SrMgH₄ (strontium magnesium hydride) (Cmc2₁) / SevenNet-l3i5 (machine-learned potential) / volume: 12.6 Å³ per atom
MgGeO₃ (I4/mcm) / HSE06@PBE / calculated band gap: 3.74 eV; vs observed: MgGeO3 (Pbca): optical gap = 5.68 eV (polycrystal, 295 K, diffuse reflectance)
ordered In₀.₅Ga₀.₅P₀.₅Sb₀.₅ (P3m1) / DFT-PBE / lowest optical phonon at the zone centre (negative if imaginary): 39.49 cm⁻¹
Cs2NaLaCl6 (P4/mmm) / DFT-PBEsol / volume: 32.8 Å³ per atom
LaIr₃ intermetallic (R3̄m) / vdW-DF-cx / density of states within about 0.4 eV of the Fermi level: 0.905 states/eV per atom
Ga4TeSe3 (P3m1), +1.5% uniaxial strain along [11-20] / rVV10 / volume: 27.4 Å³ per atom
Ag2CuSn (P3m1), at 2.5 GPa / DFT (r2SCAN) / volume: 17.6 Å³ per atom
Nb₄RuAlC₂ (niobium ruthenium aluminum carbide) (P3̄m1), [0001], [112̄0] shear strain component = +2.25% / PET-OMAD-S (machine-learned potential) / energy relative to the unstrained cell: 1.506 meV/atom / shear stress: 1.563 GPa
CuAu-ordered GaP₀.₅As₀.₅ / SevenNet-l3i5+D3(BJ) (machine-learned potential) / formation energy: -0.36 eV per atom
ZnSe (P6422) / DFT (LDA) (remark: doubtful) / hole mass (harmonic mean over directions): 0.368 m_e; vs observed: ZnSe (zincblende, F-43m): hole mass = 0.6 m_e
La4Se3S (Pm-3m), on the lattice of Lu4Se3S / DFT-PBE / density of states within about 0.2 eV of the Fermi level: 0.444 states/eV per atom / shear modulus (Hill average): 47.31 GPa / Young's modulus (Hill average): 131.1 GPa / elastic constant C11: 482.3 GPa / elastic constant C12: 45.92 GPa / elastic constant C44: 3.27 GPa
polarite (BiPd), +1.6% (100) biaxial strain, out-of-plane dimension fixed / SevenNet-l3i5 (machine-learned potential) / energy relative to the unstrained cell: 6.147 meV/atom / mean in-plane stress, positive in tension: 2.662 GPa